## B2 PdAl (space group Pm-3m)
MS1 results
volume: 14.1 Å^3/atom

## Sc4S (space group #166), pressurized to 1 GPa
r2SCAN results
DOS near EF (about ±0.2 eV): 1.217 states/eV per atom

## indium(II) sulfide (space group #187)
rVV10 results
volume: 27.2 Å^3/atom
observed: InS (Pnnm): volume = 23.29 Å³/atom (diffraction)

## CaYS2 (space group P63/mmc)
LDA (VWN) results
DOS near EF (about ±0.2 eV): 0.354 states/eV per atom

## InCsBr2 (space group #166), +1.5% biaxial strain parallel to (0001)
PBEsol results
calculated band-gap energy: 2.31 eV

## ordered Sr2AsCl0.5Br0.5 (space group #10), +2% biaxial strain parallel to (100)
r2SCAN results
longest Cl bond length in the first coordination shell: 3.335 Å
strain along the (100) plane normal: -1.755 %

## WAg3O3F3 (space group #146)
r2SCAN results
lowest ω_opt(Γ) (< 0 if imaginary): 32.50 cm^-1
average electronic part of the relative permittivity: 4.006
polarization-averaged long-wavelength refractive index: 2.002

## Cu2InGaSe2S2 (space group Fmm2), -0.75% uniaxial strain along [010]
PBEsol results
remark: without LO-TO splitting
maximum zone-center phonon frequency (no LO-TO splitting): 325 cm^-1

## ZrAgGa (space group I4mm)
PBEsol results
Debye temperature derived from elastic moduli: 313.2 K

## Ga2Ca3O6 (space group #139), pressurized to 9 GPa
MS-PBEl results
volume: 11.9 Å^3/atom

## ordered Rb0.2K0.8F (space group #12)
r2SCAN results
formation enthalpy: -2.91 eV per atom

## ordered In0.5Ga2.5BSb4 (space group #160), -3% strain applied along the [11-20] axis
PBEsol results
volume: 26.1 Å^3/atom

## Ru2Mo (space group #15)
SOGGA results
volume: 13.9 Å^3/atom

## BaLa2ZnSe5 (space group I4/mcm)
HISS results
calculated band-gap energy: 1.97 eV

## ordered MgSn2TeS0.5Se1.5 (space group #8)
AK13 results
calculated direct gap Eg,dir: 0.319 eV

## Cu2LaMgP2 (space group #164)
PET-OMat-S (machine-learned potential) results
lowest ω_opt(Γ) (< 0 if imaginary): 107.8 cm^-1

## Au3PO4 (space group #164)
r2SCAN+D3(BJ) results
DOS near EF (about ±0.4 eV): 0.506 states/eV per atom

## B2 ruthenium monoaluminide (space group #221), +0.75% biaxial strain parallel to (110)
PBEsol results
lowest ω_opt(Γ) (< 0 if imaginary): 306.3 cm^-1

## Pb3GeO4 (space group #107)
r2SCAN results
formation enthalpy: -1.21 eV per atom

## InLiNa4O4 (space group #5)
PBEsol results
volume: 14.4 Å^3/atom

## CaMgPH (space group R-3m), +2% biaxial strain in the (11-20) plane
r2SCAN results
calculated direct gap Eg,dir: 2.525 eV

## Na3TeF (space group #221), +2.4% strain applied along the [111] axis
PBEsol results
volume: 20.6 Å^3/atom

## Ruddlesden-Popper dibarium stannate (space group #139), +3% [001]/[100] shear strain
LDA results
calculated band-gap energy: 2.64 eV

## Pt3PdMg4Ca2 (space group #38)
PBEsol results
DOS near EF (about ±0.4 eV): 0.345 states/eV per atom
G_VRH: 25.74 GPa
Hill Young's modulus EH: 69.42 GPa
maximum zone-centre phonon frequency ω_max of the modelled cell: 341.4 cm^-1
alloy formation enthalpy from the I4/mmm parent compounds CaMg2Pt2 and CaMg2Pd2: -1.078 meV/atom
Poisson's ratio νH in the Hill approximation: 0.348

## CuCsSe (space group #63)
r2SCAN results
formation enthalpy: -0.86 eV per atom

## PbCo2Sc (space group #225)
PBEsol results
lowest ω_opt(Γ) (< 0 if imaginary): 168.4 cm^-1

## GaFrO2 (space group #122), -2.4% biaxial strain parallel to (001)
r2SCAN results
lowest ω_opt(Γ) (< 0 if imaginary): 26.00 cm^-1
average electronic part of the relative permittivity: 3.527
polarization-averaged long-wavelength refractive index: 1.878
refractive index difference ne − no: -0.002

## AgLiBa2P2 (space group #12)
TASK results
directional harmonic mean hole mass ⟨1/mh*⟩⁻¹: 0.280 m_0

## Pt7Mn (space group #225)
PBEsol results
remark: not the ground state
bulk modulus B: 265 GPa

## Li7O2I3 (space group #139)
r2SCAN results
remark: doubtful: two programs disagree under PBEsol
directional harmonic mean hole mass ⟨1/mh*⟩⁻¹: 1.945 m_0

## GaVO3 (space group #148), constrained to the VAlO3 lattice
PBEsol results
DOS near EF (about ±0.2 eV): 0.531 states/eV per atom
spin polarization near the Fermi level: 97.67 %
highest spin magnetic moment among all atomic sites: 1.512 Bohr magnetons

## scheelite-type SrMoO4 (space group I41/a), +3% biaxial strain in the (100) plane
r2SCAN results
remark: without LO-TO splitting
maximum zone-center phonon frequency (no LO-TO splitting): 898 cm^-1
observed: unstrained SrMoO4 (I41/a): highest zone-centre phonon = 886 cm⁻¹ (powder, FT-Raman)